scheelite-type CaMoO$_4$ in I4$_1$/a by DFT-PBEsol -> volume 12.8 Å³ per atom [measured: volume 12.99 Å³/atom (298 K, diffraction)]
WMoS2Se2 in Pm by PET-OMat-S+D3(BJ) (machine-learned potential) -> volume 18.6 Å³ per atom
Si4GeC3 in P-43m by DFT-PBE -> volume 12.9 Å³ per atom
akimotoite (MgSiO$_3$) by SevenNet-0 (machine-learned potential) -> volume 9.1 Å³ per atom [measured: volume 8.75 Å³/atom (diffraction)]